Computed values

Within DFT-r2SCAN, GeSi2O6 in C2 is found to have a calculated band gap of 5.49 eV.
Within DFT-HSE06, Mg2Te3O8 in C2/c is found to have a calculated band gap of 4.78 eV.
Within DFT-HSE06, Ag2HgCl5 in C2/c is found to have a calculated band gap of 0.88 eV.
Within DFT-HSE06, Bi2Mg4O9 in P-3c1 is found to have a calculated band gap of 3.03 eV.
Within DFT-r2SCAN, SrCa(CO3)2 in Pmc2_1 is found to have a calculated band gap of 5.48 eV.
LaZrSbO6 in Pna21 was studied in r2SCANh, where its calculated band gap equals 5.12 eV.
Within DFT-PBEsol, TiTa8 in I4/mmm is found to have a calculated band gap of 0.00 eV.
Te2Se in P6_3mc was studied in DFT-HSE06, where its calculated band gap equals 0.83 eV.
Within DFT-HSE06, SrO2 in Immm is found to have a calculated band gap of 4.19 eV.
Mg3Nb2O8 in Cmce was studied in PBE0, where its calculated band gap equals 7.03 eV.
Within DFT-r2SCAN, Y7Ni2Te2 in Imm2 is found to have a calculated band gap of 0.00 eV.
Within DFT-HSE06, Rb2Li2GeO4 in P-1 is found to have a calculated band gap of 5.29 eV.
Sc4Zr3O12 in P-1 was studied in DFT-r2SCAN, where its calculated band gap equals 4.63 eV.
CuPt-ordered In0.5Ga0.5P in R3m was studied in DFT-HSE06, where its calculated band gap equals 1.48 eV. In experiments on it, the band gap is 1.85 eV (CuPt-ordered, 298 K, ordered alloy, smallest gap observed).
Within DFT-HSE06, ordered Mg0.75Cd0.25Te in P-43m is found to have a calculated band gap of 2.76 eV. In the lab, Mg0.75Cd0.25Te (alloy, F-43m) shows a band gap of 2.8 eV (film).
Ca2Si5N8 in Cc was studied in DD-r2SCANH, where its calculated band gap equals 5.59 eV. In the lab, it shows an optical gap of 4.44 eV (monoclinic).
Ga2SiS in I-42d was studied in QSGW, where its calculated band gap equals 2.47 eV.
Within DD-RSH-CAM with spin-orbit coupling, SrSiTeO6 in P312 is found to have a calculated band gap of 7.55 eV.
Within DFT-HSE06, chalcopyrite LiAlTe2 is found to have a calculated band gap of 3.09 eV.
Within DFT-HSE06, Rb2TeO4 in P21/c is found to have a calculated band gap of 4.03 eV.
scheelite-type BaMoO4 in I4_1/a was studied in G0W0 with spin-orbit coupling, where its calculated band gap equals 6.60 eV. Experiment gives it an optical gap of 4.47 eV (scheelite, powder, ball-milled 30 min at 850 rpm, crystallite size 27 nm, UV-Vis absorption).
Within DFT-HSE06, LiAsF6·3H2O in P6_3mc is found to have a calculated band gap of 6.26 eV.
Within DFT-HSE06, double perovskite LiLa2TaO6 is found to have a calculated band gap of 5.63 eV.
Within DFT-HSE06, BiIn3S6 in P21/m is found to have a calculated band gap of 2.34 eV.